First-principles data

Ni3Fe7 (C2/m), He(i) | r2SCAN | E_bind (single He interstitial) -4.12 eV | volume occupied by a single inserted He atom 8.5 Å³ | M_tot(host cell + one He atom) − M_tot(host cell) -0.40 μB
Hf35As (P-6m2), no spin | r2SCAN | atomic volume 22.1 Å^3/atom
Ta11InSi24 (C2) | r2SCAN | crystal density 8.77 g/cm^3 | formation energy ΔEcp relative to the most competing phases 104 meV atom⁻¹ | crystal binding energy relative to isolated atoms 5.93 eV per atom | total density of states (TDOS) at EF 0.30 per eV per atom
VRb2O3 (Cmce) | r2SCAN+rVV10 | formation energy -2.33 eV per atom
LaGeBO5 (lanthanum borogermanate) (P31), (11-20) facet | r2SCAN | surface energy per unit area 0.82 J m-2
InBiS3 (Pnma) | HSE06 with spin-orbit coupling | ΔEg (smallest vertical gap minus band gap, HSE06 with SOC) 0.33 eV | decrease in the HSE06 bandgap on including SOC 0.35 eV
AlBiO3 (Pcca), (001) facet | r2SCAN | surface energy per unit area 0.71 J m-2
MgLi2SiSe4 (Pmn21), V(Se)^0, Se-rich growth conditions | r2SCAN | defect formation enthalpy ΔHf 2.94 eV
SnNb (Pnma) | r2SCAN | bulk modulus B0 115 GPa
cubic strontium titanate (Pm-3m) | r2SCAN | atomic volume 12.0 Å^3/atom [observed: volume 11.85 Å³/atom (diffraction)]
CaS3 (calcium trisulfide) (P-421m) | the study of doping limits (r2SCAN, against HSE06's band edges) | n-type doping limit below the CBM 1.44 eV | p-type pinning level E_pin − E_VBM 0.47 eV
BaK2O2 (P-3m1) | HSE06 | computed min. direct gap 4.01 eV | computed electronic band gap Eg with SOC included 3.62 eV